According to HSE06 hybrid DFT, LaGeSe<sub>3</sub> (P2<sub>1</sub>/c, No. 14) has a theoretical smallest valence-to-conduction band separation at the same k-point of 2.54 eV. According to HSE06 hybrid DFT, InGd<sub>3</sub>O<sub>6</sub> (Ia-3, No. 206) has a theoretical smallest valence-to-conduction band separation at the same k-point of 3.72 eV. At the HSE06 hybrid DFT level, TiRb<sub>2</sub>Te<sub>3</sub>O<sub>12</sub> (R-3m, No. 166) shows a theoretical smallest valence-to-conduction band separation at the same k-point of 3.71 eV and a theoretical E<sub>g</sub>^SOC of 3.42 eV. At the HSE06 hybrid DFT level, Sc<sub>2</sub>SiO<sub>5</sub> (C2/c, No. 15) shows a theoretical smallest valence-to-conduction band separation at the same k-point of 6.61 eV. According to HSE06 hybrid DFT, GaAg<sub>2</sub>TlSe<sub>4</sub> (I-4, No. 82) has a theoretical smallest valence-to-conduction band separation at the same k-point of 0.62 eV and a theoretical E<sub>g</sub>^SOC of 0.55 eV. According to HSE06 hybrid DFT, orthorhombic CdSO₄ (anhydrous cadmium sulfate) (Cmcm) has a theoretical smallest valence-to-conduction band separation at the same k-point of 5.42 eV. At the HSE06 hybrid DFT level, BeHgS<sub>2</sub> (I-42d, No. 122) shows a theoretical smallest valence-to-conduction band separation at the same k-point of 2.53 eV, a theoretical E<sub>g</sub>^SOC of 2.52 eV, a volumetric mass density of 5.94 g/cm3 and an energy above the convex hull of competing phases of 39 meV atom⁻¹. At the HSE06 hybrid DFT level, Li2Sn2S3 (C2/m) shows a theoretical smallest valence-to-conduction band separation at the same k-point of 1.58 eV. According to HSE06 hybrid DFT, Mg<sub>2</sub>NCl (R-3m, No. 166) has a theoretical smallest valence-to-conduction band separation at the same k-point of 3.71 eV. According to HSE06 hybrid DFT, SnHf<sub>3</sub>O<sub>8</sub> (P-1, No. 2) has a theoretical smallest valence-to-conduction band separation at the same k-point of 5.15 eV, a theoretical E<sub>g</sub>^SOC of 5.15 eV, a volumetric mass density of 9.31 g/cm3 and an energy above the convex hull of competing phases of 43 meV atom⁻¹. At the HSE06 hybrid DFT level, BiDyBr<sub>6</sub> (R3, No. 146) (remark: 4f levels left out) shows a theoretical smallest valence-to-conduction band separation at the same k-point of 4.60 eV. According to HSE06 hybrid DFT, BaZnS2 (Pnma) has a theoretical smallest valence-to-conduction band separation at the same k-point of 2.87 eV and a theoretical E<sub>g</sub>^SOC of 2.86 eV. At the HSE06 hybrid DFT level, CdBe4Te5 (I-4m2) shows a theoretical smallest valence-to-conduction band separation at the same k-point of 2.48 eV and a theoretical E<sub>g</sub>^SOC of 2.20 eV. At the HSE06 hybrid DFT level, Li2TeCl6 (P-31m) shows a theoretical smallest valence-to-conduction band separation at the same k-point of 3.30 eV. At the HSE06 hybrid DFT level, Rb3InO3 (P21/c) shows a theoretical smallest valence-to-conduction band separation at the same k-point of 3.49 eV and a theoretical E<sub>g</sub>^SOC of 3.47 eV. According to HSE06 hybrid DFT, raspite (WPbO<sub>4</sub>) has a theoretical smallest valence-to-conduction band separation at the same k-point of 4.02 eV, a volumetric mass density of 8.16 g/cm3 and an energy above the convex hull of competing phases of -58 meV atom⁻¹. Experimentally, it has an optical gap of 3.75 eV (6 K, exciton band from reflectance with Kramers-Kronig analysis) and a density of 8.46 g/cm³ (raspite, natural mineral, specific gravity). According to HSE06 hybrid DFT, SiC<sub>6</sub>As<sub>2</sub>H<sub>18</sub>Cl<sub>4</sub> (P2<sub>1</sub>/c, No. 14) has a theoretical smallest valence-to-conduction band separation at the same k-point of 5.25 eV. According to HSE06 hybrid DFT, ordered Sc<sub>0.5</sub>Ga<sub>0.5</sub>N (Pna2<sub>1</sub>, No. 33) has a theoretical smallest valence-to-conduction band separation at the same k-point of 4.57 eV, a volumetric mass density of 4.65 g/cm3 and an energy above the convex hull of competing phases of 186 meV atom⁻¹. At the HSE06 hybrid DFT level, Ga<sub>2</sub>Mn<sub>3</sub>O<sub>8</sub> (C2/m, No. 12) shows a theoretical smallest valence-to-conduction band separation at the same k-point of 3.07 eV. According to HSE06 hybrid DFT, Sn<sub>3</sub>S<sub>4</sub> (C2/m, No. 12) has a theoretical smallest valence-to-conduction band separation at the same k-point of 0.74 eV. At the HSE06 hybrid DFT level, In<sub>4</sub>CdSb<sub>4</sub>S (Cm, No. 8) shows a theoretical smallest valence-to-conduction band separation at the same k-point of 0.47 eV and a theoretical E<sub>g</sub>^SOC of 0.30 eV. According to HSE06 hybrid DFT, Hf<sub>2</sub>Na<sub>6</sub>O<sub>7</sub> (P-1, No. 2) has a theoretical smallest valence-to-conduction band separation at the same k-point of 4.56 eV. At the r2SCAN meta-GGA level, rutile TiO<sub>2</sub> shows a theoretical smallest valence-to-conduction band separation at the same k-point of 2.22 eV. Experiment gives TiO2 (P42/mnm) a smallest direct gap of 3.2 eV (rutile). According to HSE06 hybrid DFT, CaF2-type UN<sub>2</sub> has a theoretical smallest valence-to-conduction band separation at the same k-point of 1.77 eV and a theoretical E<sub>g</sub>^SOC of 1.36 eV.